Experimentally, NaFeO2 (Pna21) has a volume of 13.60 Å³/atom (diffraction). Within r2SCANh, β-sodium ferrite is found to have a volume of 13.4 A^3/atom.
LuWO4Cl (C2/m) was studied in DFT-PBE, where its D_calc equals 6.25 g/cm³, its ΔE vs. competing phases equals 7 meV atom⁻¹ and its E_coh per atom equals 6.36 eV/atom.
Within RPBE against the same mixture, CaH₆O₆Si (R3) (compare: mixture) is found to have an energy above the competing-phase mixture (RPBE) of 90 meV atom⁻¹.
Ni₃O₆Zn (R3) (transition: Curie) was studied in r2SCAN+U linear response, where its TC^MFA (linear response) equals 126 K, its Curie-Weiss temperature from linear response equals 21 K, its linear-response magnon bandwidth W equals 290 meV and its spin-wave stiffness D from linear response equals 117 meV Å².
Within DFT-r2SCAN, GeMn₂Ti (Fm3̄m) is found to have a highest magnetic moment on any atom of 3.16 μ_B, a Js of 1.00 T and an unsigned degree of spin polarisation at EF of 15 %.
CoFeLuTi (F4̄3m) was studied in DFT-r2SCAN, where its D_calc equals 9.24 g/cm³, its E_coh per atom equals 4.65 eV/atom and its N(EF) equals 0.345 per eV per atom.
Within the Bethe-Salpeter equation (on r2SCAN's bands), lithium fluoroborate (LiBF₄) (Cmcm) is found to have a BSE binding energy of the lowest singlet exciton of 2.268 eV and a singlet–triplet exchange splitting of the lowest exciton of 269.9 meV.
RhPdSi (Pnma) was studied in the RPA on formation and cohesion (on PBEsol's orbitals), where its RPA-calculated E_form equals -0.70 eV/atom and its RPA atomization energy per atom equals 5.13 eV/atom.
Experiment gives NiO (Fm-3m) a Néel temperature of 523 K (first-order transition). rock salt nickel(II) oxide (transition: Néel) was studied in r2SCAN+U+rVV10 fit to orders, Monte Carlo, where its antiferromagnetic ordering temperature T_N by total-energy mapping equals 337 K.
α-cesium tetraiodocadmate (P2₁/m) was studied in r2SCAN+rVV10, where its enthalpy of formation equals -1.35 eV/atom.
Experimentally, F5Mn2 (phase not stated) has a Curie-Weiss temperature of -45 K (magnetic susceptibility). F₅Mn₂ (C2/m) was studied in r2SCAN+U fit to orders, where its magnon bandwidth from energy mapping equals 110 meV, its Weiss constant from a fit to ordered spin states equals 347 K, its magnon speed from a fit to the energies of magnetic configurations equals 8.3 km/s and its mean-field T_N from exchange constants fitted to magnetic orderings equals 459 K.
As measured, HoTe2Tl (R-3m) has a density of 7.48 g/cm³ (α-NaFeO2 type, X-ray density). HoTe₂Tl (R3̄m) was studied in DFT-PBE, where its D_calc equals 7.42 g/cm³ and its ΔE vs. competing phases equals -54 meV atom⁻¹.